According to DFT-LDA, Ba5B4O10F2 in C2/c, #15 has a calculated widest gap in the density of states around EF of 4.465 eV and a calculated E_gap (HOMO-LUMO) of 4.465 eV.

According to HSE06 hybrid DFT, a neutral O vacancy (VO) (next to 2 Bi and 2 Sc) in LaSc2BiO6 in Pmm2, #25 (30-atom supercell) has a calculated widest gap in the density of states around EF of 3.026 eV and a calculated E_gap (HOMO-LUMO) of 3.026 eV.

In experiments on undoped MgGeO3 (Pbca), the optical gap is 5.68 eV (polycrystal, 295 K, diffuse reflectance). At the HSE06 hybrid DFT level, P substituting for O (4-fold site) in post-perovskite MgGeO3 in Cmcm (1 in 18) shows a calculated widest gap in the density of states around EF of 1.960 eV, a calculated E_gap (HOMO-LUMO) of 1.960 eV, a total spin magnetic moment of the cell of 1 μB and a largest local spin magnetic moment μ_spin of 0.458 μB.

When WTe2 (1T') is measured, the band gap is 0.06 eV (monolayer, film, epitaxial, approximate, spin-orbit gap, STS and ARPES). At the HSE06 hybrid DFT level, a Ti-for-W substitution (TiW) in 2H-WTe2 (dopant: Ti, 12.5%) (remark: doubtful: a hybrid seldom loses a moment, so this one has probably kept a false state from its start) shows a calculated widest gap in the density of states around EF of 0.440 eV, a calculated E_gap (HOMO-LUMO) of 0.440 eV, a total spin magnetic moment of the cell of 0.000 μB and a largest local spin magnetic moment μ_spin of 0.000 μB.